Experimentally, GdKS2 (R-3m) has a band gap of 3.76 eV (doped, band edge in photoluminescence excitation). revPBE0 gives GdKS<sub>2</sub> (R-3m) (remark: doubtful: the k-points may have missed a band edge, or a crossing of bands) a theoretical electronic band gap of 3.83 eV.
mBEEF gives Sc<sub>5</sub>Sb<sub>4</sub>Te (Immm) a theoretical electronic band gap of 0.00 eV.
LDA gives silicon mononitride (Pnnm) (at 8 GPa) a theoretical electronic band gap of 1.61 eV.
In experiments on Ca2InSbO6 (P21/c), the band gap is 4.5 eV (powder, diffuse reflectance). HSE06 predicts that Ca<sub>2</sub>InSbO<sub>6</sub> (R3) has a theoretical electronic band gap of 3.91 eV.
r2SCAN predicts that MgY<sub>2</sub>SiN<sub>4</sub> (I-42m) has a theoretical electronic band gap of 1.69 eV.
HSE06 gives MgLaCo<sub>2</sub>Sb<sub>2</sub> (P-3m1) a theoretical electronic band gap of 0.00 eV.
SOGGA11 gives CsIn<sub>2</sub>P (I4<sub>1</sub>/amd) a theoretical electronic band gap of 0.00 eV.
PBEsol predicts that TlRhSe<sub>2</sub> (R-3m) has a theoretical electronic band gap of 0.00 eV.